Pb2CrO5 (C2/m): calculated and measured properties

Volume
- calculated, r2SCAN: 16.24 Å³/atom
- calculated, r2SCAN+rVV10: 15.73 Å³/atom
- calculated, PBEsol: 16 Å³/atom
- calculated, r2SCAN0: 16.11 Å³/atom
- calculated, HSE06: 16.74 Å³/atom
- calculated, PBE: 17.24 Å³/atom
- calculated, PET-MAD-S 1.6 (machine-learned potential): 16.27 Å³/atom
- calculated, LDA: 15.18 Å³/atom
- expt.: 16.03 Å³/atom (diffraction)
- expt.: 16.09 Å³/atom (diffraction)
- expt.: 16.27 Å³/atom (293 K, diffraction)

Formation energy
- calculated, r2SCAN0: -1.416 eV/atom
- calculated, PBE: -1.579 eV/atom
- calculated, r2SCAN+rVV10: -1.699 eV/atom
- calculated, HSE06: -1.372 eV/atom
- calculated, r2SCAN: -1.671 eV/atom
- expt.: -1172 kJ/mol, or -1.518 eV/atom (formation enthalpy, 298.15 K, acid solution calorimetry)

Density
- calculated, PBE: 6.58 g/cm³
- calculated, r2SCAN+rVV10: 7.21 g/cm³
- calculated, HSE06: 6.77 g/cm³
- calculated, r2SCAN0: 7.04 g/cm³
- calculated, r2SCAN: 6.98 g/cm³
- expt.: 7.073 g/cm³ (phoenicochroite, from unit cell, X-ray)
- expt.: 7.01 g/cm³ (phoenicochroite)